Computed values

Q: What does DFT-r2SCAN give for matlockite-type SrFBr (P4/nmm)?
A: The mean atomic volume is 22.0 Å³/atom.

Q: What does DFT-PBEsol give for NbAs2 (C2/m)?
A: The mean atomic volume is 17.7 Å³/atom.
In the lab, it shows a volume of 18.01 Å³/atom (295 K, diffraction).

Task: estimate the PET-OMat-S (machine-learned potential) result for NiO (P4_2/mmc).
Answer: softest optical mode frequency at q = 0 (negative if unstable) 207.6 cm⁻¹

Task: estimate the DFT-PBE result for Ta2NbMoCo8 (P3m1) (+0.8% biaxial strain in the (0001) plane).
Answer: mean atomic volume 12.7 Å³/atom

Task: estimate the DFT-PBEsol result for V4CN3 (Pm-3m) ([001] axis strained uniaxially by -2.4%).
Answer: average DOS within approximately ±0.2 eV of the Fermi level 0.705 states/eV per atom and axial stress under uniaxial loading (tensile positive) -19.03 GPa

Task: estimate the DFT-PBE result for InGa3Al2N6 (Cm) (+0.5% biaxial strain in the (001) plane).
Answer: harmonic mean of the directional hole effective masses 0.590 m_0, elastic strain energy 0.544 meV/atom and mean biaxial stress (tension positive) 1.548 GPa

Q: What does r2SCAN+D3(BJ)-ATM give for 1T-HfS2 (remark: without LO-TO splitting)?
A: The ω_max(Γ) is 334 cm⁻¹.
Experiment gives it a highest zone-centre phonon of 338 cm⁻¹ (Raman at room temperature).

Task: estimate the DFT-HSE06 result for a sheet of HfSe2.
Answer: calculated lowest direct band-gap energy E_dir 2.293 eV

Q: What does DFT-PBEsol give for NaBaCeAsO6 (F-43m) (-4.5% biaxial strain in the (001) plane, other dimensions held)?
A: The elastic strain energy is 75.63 meV/atom and the mean biaxial stress (tension positive) is -22.12 GPa.

Task: estimate the PBE0@PBE result for MgO (P4_2/mnm) (under uniaxial strain of +2% in the [001] direction, other dimensions fixed).
Answer: calculated lowest direct band-gap energy E_dir 5.680 eV
In the lab, unstrained MgO (Fm-3m) shows a band gap of 7.8 eV.

Task: estimate the DFT-PBE result for HfZrTi2O8 (C222) ([010] axis strained uniaxially by +3%) (remark: doubtful).
Answer: electron effective mass 0.87 m_0

Q: What does AM05 give for B2 MgAu (Pm-3m) (pressure: 10 GPa)?
A: The mean atomic volume is 15.9 Å³/atom.
Experimentally, MgAu (Pm-3m) at ambient pressure has a volume of 17.31 Å³/atom (diffraction).

Q: What does mBJ give for Ga2SbB3N6 (R3) (at 3 GPa)?
A: The calculated lowest direct band-gap energy E_dir is 3.611 eV.

Q: What does rSCAN give for AgCu2Sn (P-6m2) (+1.6% (0001) biaxial strain)?
A: The average DOS within approximately ±0.2 eV of the Fermi level is 0.398 states/eV per atom and the average vF is 9.680 10⁵ m/s.

Task: estimate the PET-OMat-S (machine-learned potential) result for RuCoIrSi6 (I4mm).
Answer: bulk modulus K 162 GPa

Task: estimate the DFT-PBEsol result for VTaO4 (Cmmm) (at 10 GPa).
Answer: mean atomic volume 10.5 Å³/atom

Task: estimate the PET-OMat-S (machine-learned potential) result for Hf4N3 (I4/mmm) ([001] axis strained uniaxially by -0.75%).
Answer: elastic strain energy 0.859 meV/atom and axial stress under uniaxial loading (tensile positive) -2.710 GPa

Q: What does rev-vdW-DF2 give for InGaBiCl (P3m1)?
A: The average DOS within approximately ±0.2 eV of the Fermi level is 0.337 states/eV per atom.

Q: What does DFT-PBEsol give for GaAlSb2 (P3m1)?
A: The mean atomic volume is 29.0 Å³/atom.

Q: What does DFT-r2SCAN give for MgCdW2O8 (P2) ([001] axis strained uniaxially by +2.4%)?
A: The mean atomic volume is 11.9 Å³/atom.

Q: What does GFN1-xTB (tight binding) give for Ge3C (P3m1) (+1.6% (0001) biaxial strain)?
A: The mean atomic volume is 19.0 Å³/atom.

Q: What does DFT (LDA) give for BiInO2Se (I4mm)?
A: The average DOS within approximately ±0.2 eV of the Fermi level is 0.192 states/eV per atom.

Q: What does DFT-PBE give for NiAuSn8 (C222)?
A: The mean atomic volume is 25.3 Å³/atom.

Q: What does rev-vdW-DF2 give for WSeTe (P63mc) (+0.75% biaxial strain in the (0001) plane)?
A: The calculated energy band gap is 0.62 eV.

Q: What does DFT-PBE give for CdNiCl4 (I-4)?
A: The enthalpy of formation is -0.78 eV/atom.

Q: What does DFT-PBE give for alpha-quartz SiO2 (P3_121)?
A: The isotropic shear modulus μ (Hill approximation) is 42.04 GPa, the isotropic Young's modulus in the Voigt–Reuss–Hill (VRH) scheme is 89.51 GPa, the total-energy difference E − E_P3221 is 0.00 meV/atom, the polycrystalline shear wave velocity is 4.120 km/s and the Debye temperature (elastic) is 562.4 K.
Experimentally, it has a shear modulus of 45 GPa (quartz, isotropic polycrystalline average), a Young's modulus of 76 GPa (quartz, single crystal, whisker, tensile along whisker axis), a transverse speed of sound of 3.94 km/s (α-quartz) and a Debye temperature of 567 K (from elastic constants, from Voigt-Reuss-Hill speeds of measured elastic constants).

Q: What does HSE06@PBE give for MgZnGe2O6 (R3) ([11-20] axis strained uniaxially by -2.4%)?
A: The calculated energy band gap is 4.92 eV.

Q: What does SCAN give for ZrNbNO3 (P2_1) (remark: doubtful: it includes the strain energy of another functional's geometry)?
A: The enthalpy of formation is -2.80 eV/atom.

Q: What does DFT-PBEsol give for NdOBr (Cmme) (-0.75% uniaxial strain along [100]) (remark: doubtful: the gap is so narrow that the bands may be inverted)?
A: The electron effective mass is 4.86 m_0.

Q: What does DFT-PBEsol give for 4H-SiC (P63mc (form 1) before relaxation)?
A: The total-energy difference E − E_R3m is -0.47 meV/atom.

Q: What does MACE-MPA-0 (machine-learned potential) give for VGeSi (Fdd2)?
A: The isotropic shear modulus μ (Hill approximation) is 114.2 GPa, the isotropic Young's modulus in the Voigt–Reuss–Hill (VRH) scheme is 279.9 GPa, the Poisson's ratio (Hill) is 0.226, the aggregate compressional wave velocity VP is 7.208 km/s, the polycrystalline shear wave velocity is 4.289 km/s and the Debye temperature (elastic) is 593.3 K.

Task: estimate the r2SCAN+rVV10 result for CdSn5S6 (Pm) (+1.5% (010) biaxial strain).
Answer: harmonic mean of the directional hole effective masses 0.386 m_0, elastic strain energy 1.750 meV/atom and mean biaxial stress (tension positive) 0.760 GPa